## cubic Ag$_3$TaS$_4$ (P$\bar{4}$3m), at 300 K
r2SCAN+rVV10 results
phonon thermal conductivity (κ$_{ph}$): 1.7 W/(m·K)
isotopically pure lattice thermal conductivity: 1.7 W/(m·K)
phonon thermal conductivity κ$_{ph}$ in grains of size 100 nm: 1.0 W/(m·K)
lattice component of thermal diffusivity: 1.2 mm²/s
heat capacity at constant volume (C$_v$): 1.40 MJ/(m³ K)
heat-capacity-weighted mean anharmonic linewidth relative to frequency (%): 5.0

## InSiS3 (C2/m), at 300 K
r2SCAN+rVV10 results
phonon thermal conductivity (κ$_{ph}$): 2.8 W/(m·K)
isotopically pure lattice thermal conductivity: 2.8 W/(m·K)
phonon thermal conductivity κ$_{ph}$ in grains of size 100 nm: 2.2 W/(m·K)
lattice component of thermal diffusivity: 1.7 mm²/s
heat capacity at constant volume (C$_v$): 1.64 MJ/(m³ K)
heat-capacity-weighted mean anharmonic linewidth relative to frequency (%): 2.6

## monoclinic Ca$_3$Al$_2$P$_4$ (C2/c), at 600 K
r2SCAN results
κ$_L$ along a: 1.4 W/(m·K)
κ$_L$,b: 1.4 W/(m·K)
κ$_{lat}$ (c axis): 1.3 W/(m·K)

## LaVO4 (P4/nbm), at 600 K
r2SCAN results
phonon thermal conductivity (κ$_{ph}$): 3.4 W/(m·K)
isotopically pure lattice thermal conductivity: 3.4 W/(m·K)
phonon thermal conductivity κ$_{ph}$ in grains of size 100 nm: 2.9 W/(m·K)
lattice component of thermal diffusivity: 1.2 mm²/s
heat capacity at constant volume (C$_v$): 2.85 MJ/(m³ K)
heat-capacity-weighted mean anharmonic linewidth relative to frequency (%): 4.6

## wurtz-stannite Cu$_2$CdSiSe$_4$, at 300 K
r2SCAN results
κ$_L$ along a: 3.1 W/(m·K)
κ$_L$,b: 2.2 W/(m·K)
κ$_{lat}$ (c axis): 3.2 W/(m·K)

## monoclinic BaAgBiSe$_3$ (P2$_1$/m), at 300 K
r2SCAN+rVV10 results
κ$_L$ along a: 0.70 W/(m·K)
κ$_L$,b: 1.3 W/(m·K)
κ$_{lat}$ (c axis): 0.82 W/(m·K)

## anatase TiO$_2$ (I4$_1$/amd), at 300 K
r2SCAN results
κ$_L$ along a: 12 W/(m·K)
κ$_L$,b: 12 W/(m·K)
κ$_{lat}$ (c axis): 5.8 W/(m·K)
observed: TiO2 (I41/amd): thermal conductivity = 13.9 W/(m K) (film, 345 nm, in the basal plane, 295 K, beam-offset time-domain thermoreflectance), thermal conductivity = 4.3 W/(m K) (film, 345 nm, along c, 295 K, time-domain thermoreflectance)

## MgAs2 (I4122), at 600 K
r2SCAN results
κ$_L$ along a: 2.9 W/(m·K)
κ$_L$,b: 2.9 W/(m·K)
κ$_{lat}$ (c axis): 4.3 W/(m·K)

## trigonal BiInTeO$_6$ (P$\bar{3}$1c), at 600 K
r2SCAN results
κ$_L$ along a: 2.3 W/(m·K)
κ$_L$,b: 2.3 W/(m·K)
κ$_{lat}$ (c axis): 2.0 W/(m·K)

## orthorhombic AgAlS$_2$ (Pna2$_1$), at 300 K
r2SCAN results
phonon thermal conductivity (κ$_{ph}$): 1.0 W/(m·K)
isotopically pure lattice thermal conductivity: 1.0 W/(m·K)
phonon thermal conductivity κ$_{ph}$ in grains of size 100 nm: 0.79 W/(m·K)
lattice component of thermal diffusivity: 0.60 mm²/s
heat capacity at constant volume (C$_v$): 1.71 MJ/(m³ K)
heat-capacity-weighted mean anharmonic linewidth relative to frequency (%): 4.0

## rhombohedral Sr$_4$PtO$_6$ (R$\bar{3}$c), at 600 K
r2SCAN results
phonon thermal conductivity (κ$_{ph}$): 2.0 W/(m·K)
isotopically pure lattice thermal conductivity: 2.0 W/(m·K)
phonon thermal conductivity κ$_{ph}$ in grains of size 100 nm: 1.7 W/(m·K)
lattice component of thermal diffusivity: 0.75 mm²/s
heat capacity at constant volume (C$_v$): 2.66 MJ/(m³ K)
heat-capacity-weighted mean anharmonic linewidth relative to frequency (%): 4.2

## monoclinic CaAl$_2$SiO$_6$ (Cc), at 600 K
r2SCAN results
κ$_L$ along a: 4.1 W/(m·K)
κ$_L$,b: 4.3 W/(m·K)
κ$_{lat}$ (c axis): 4.9 W/(m·K)